First-principles data

In2GaSb3 (Imm2), (010) surface, 13.5 Å film by r2SCAN+rVV10 -> theoretical minimum direct energy gap 0.594 eV
In2GaAlS6 (R3), neutral V_In (site 2 of 2), 30-atom cell, chemical potentials of the pure elements by DFT (PBE) (remark: doubtful: it includes the strain energy of another functional's geometry) -> ΔE_f 4.41 eV
In2GeSiO7 (Cm), neutral V_O (site 5 of 5), 33-atom cell, chemical potentials of the pure elements by MACE-MPA-0 (machine-learned potential) -> ΔE_f 5.17 eV
fluorite CdF2 (Fm-3m), (111) surface, 9.5 Å film by DFT (PBE) -> surface energy 0.32 J m-2
CrWMo2O12 (P1) by PBE+U (remark: doubtful) -> harmonic mean of the directional hole effective masses 1.813 m_0
argutite (GeO2), (110) surface plane, 9.4 Å thick by DFT (r2SCAN) -> theoretical VBM–CBM gap 2.07 eV; vs lab value: bulk GeO2 (rutile, P42/mnm): band gap 4.68 eV
TaVC2 (11-20) (R-3m), 4.6 Å thick by DFT (PBE) -> density of states within about 0.2 eV of the Fermi energy 0.615 states/eV per atom
LiGaTe2, slab cut parallel to the (11-20) plane, thickness ≈ 11 Å, indices referred to the ordered cell by vdW-DF-C09 -> electron affinity 4.43 eV
ZrTi4N5 (C2/m), Sn substituting for Ti (site 2 of 2), 1 in 12 by DFT (PBEsol) -> density of states within about 0.4 eV of the Fermi energy 0.389 states/eV per atom
vacancy-ordered double perovskite Cs2SnCl6 by DFT (r2SCAN) -> polycrystalline longitudinal sound velocity 2.434 km/s, transverse sound velocity v_t of the polycrystalline aggregate 1.373 km/s, Debye temperature Θ_D from the average sound velocity 143.2 K
Na2Se2S (Cmc21) by PET-OMat-S+D3(BJ) (machine-learned potential) -> incompressibility 27 GPa
Pd (110) (Fm-3m), 11.0 Å thick by DFT (PBEsol) -> work function Φ 4.86 eV; vs lab value: work function 5.2 eV ((110) face)